Calculated properties

Au2CdSiTe4 in I-42m, #121; HSE06; m_e* 0.04 m0
Ta-W-Ni compound Ta2W3Ni in R-3m, #166; HSE06; density of states within about 0.2 eV of the Fermi energy 0.987 states/eV per atom
2H-vanadium(IV) telluride in P6_3/mmc, #194; HSE06+D3(BJ); lowest ω_opt(Γ) (< 0 if imaginary) 28.41 cm^-1
Cd2SCl2 in P-3m1, #164; r2SCAN+D3(BJ); lowest ω_opt(Γ) (< 0 if imaginary) 64.38 cm^-1; average κ_L at 300 K 2.466 W/m-K; 300 K lattice thermal conductivity (LTC) transverse to the c axis 3.240 W/m-K; mean κ_lat of the monoisotopic crystal at T = 300 K 2.480 W/m-K
hafnium gallium nitride (Hf2GaN) in P6_3/mmc, #194, +1.5% [1-100] uniaxial strain, lateral dimensions fixed; HISS (remark: doubtful); density of states within about 0.2 eV of the Fermi energy 0.258 states/eV per atom
Nb5Pd in Cmmm, +2% biaxial strain in the (010) plane; HSE06; lowest ω_opt(Γ) (< 0 if imaginary) 95.10 cm^-1
germanium(IV) oxide in Ibam, #72, P = 6 GPa; HSE06+D3; calculated direct band gap 4.632 eV; vs observed: GeO2 (rutile, P42/mnm) at ambient pressure: band gap 4.68 eV (10 K, optical absorption)
CsBH4 in F-43m; RPA@r2SCAN; formation enthalpy -0.4 eV atom⁻¹; vs observed: CsBH4 (Fm-3m): formation enthalpy -63 kcal/mol
gold aluminum sulfide (AuAlS2) in P2/c, #13; r2SCAN; volume 19 Å3/atom
iron aluminum silicide (Fe2AlSi) in Fm-3m, #225; PBEsol; calculated energy gap 0.0 eV
Au2Br3Cl in Pm, #6; PBEsol+D3(BJ); density of states within about 0.2 eV of the Fermi energy 0.727 states/eV per atom
zinc monoantimonide in P-1, #2; PBEsol; volume 25 Å3/atom; vs observed: ZnSb (Pbca): volume 24.41 Å³/atom (diffraction)
lanthanum iron aluminum carbide (La2Fe2Al2C) in C2/m, #12, biaxial ε_∥ = +0.8%, (001) plane; r2SCAN (remark: without LO-TO splitting); highest-frequency Γ mode without LO–TO splitting 835 cm^-1
BaPdCdGa in R3m, +2% uniaxial strain along [0001], other dimensions held; PBEsol; density of states within about 0.2 eV of the Fermi energy 0.610 states/eV per atom; average band velocity magnitude at E_F 4.841 10⁵ m/s; strain energy E_s 1.678 meV/atom; uniaxial tensile stress (negative in compression) 1.080 GPa
HfSn4S10 in C2/m; rVV10 (remark: doubtful); m_e* 0.70 m0
MgBe2SeS2 in Cc, #9; r2SCAN; theoretical density 2.871 g cm⁻³; mean NN distance 2.180 angstrom; a-axis length 6.335 angstrom; b-axis lattice constant 11.23 angstrom; unit-cell parameter c 6.356 angstrom; angle β between the conventional lattice vectors a and c 108.4 deg
sodium gadolinium selenide (NaGdSe2) in R-3m, #166, -2.4% biaxial strain parallel to (0001), zero out-of-plane strain; r2SCAN; total magnetic moment per atom 1.8 μB/atom
Ta-Au compound TaAu in P4/mmm, #123; r2SCAN; a-axis length 2.889 angstrom; unit-cell parameter c 4.148 angstrom; theoretical density 18.13 g cm⁻³; mean NN distance 2.889 angstrom; average bond length from Au to its 12 closest atoms 2.903 angstrom
BeAg2GeS4 in I-42m; LDA; m_e* 0.17 m0
lead germanide (Pb2Ge3) in R3m, #160; PBEsol; B_0 44 GPa
Ca-Ni-Ag-Zn compound CaNi2AgZn2 in P-3m1, #164; AM05; volume 16 Å3/atom
Ca2TaNO3 in Cmcm, #63; HSE06; calculated energy gap 2.0 eV
InAl3As4 in Cm; TASK; calculated energy gap 2.3 eV
gadolinium rubidium oxide (GdRbO2) in R-3m, #166; SevenNet-0 (machine-learned potential) (remark: without LO-TO splitting); highest-frequency Γ mode without LO–TO splitting 474 cm^-1
Zr3IrRhNiAl3 in P-6, #174; PET-OMat-S (machine-learned potential); elastic stiffness constant C44 86.51 GPa; Voigt-Reuss-Hill Poisson ratio ν_VRH 0.341; speed of sound (longitudinal, polycrystalline) 5.233 km s⁻¹; transverse wave speed c_T in a polycrystalline solid 2.568 km s⁻¹; θ_D^el 334.3 K
Mn-Fe compound MnFe3 in Pm-3m, #221; r2SCAN; lowest ω_opt(Γ) (< 0 if imaginary) 200.9 cm^-1
La-Mg-Al compound LaMg6Al2 in P4/mmm, #123; HSE06 (remark: doubtful: it includes the strain energy of another functional's geometry); formation enthalpy -0.2 eV atom⁻¹
BaZnS2O8 in R-3, #148; HSE06 (remark: doubtful: it includes the strain energy of another functional's geometry); formation enthalpy -1.9 eV atom⁻¹
Zn2Cd4SeTe5 in P3m1, -1.5% biaxial strain in the (0001) plane; GLLB-SC; calculated energy gap 1.0 eV
Ca-Ni compound Ca2Ni in I4/mcm, #140; PBEsol; B_0 38 GPa
magnesium cadmium zinc telluride (Mg2CdZn2Te5) in R3m, #160; PET-MAD-S 1.6 (machine-learned potential); formation enthalpy -0.8 eV atom⁻¹
yttrium indium selenide (YInSe2) in R-3m, #166; PBEsol (remark: without LO-TO splitting); highest-frequency Γ mode without LO–TO splitting 202 cm^-1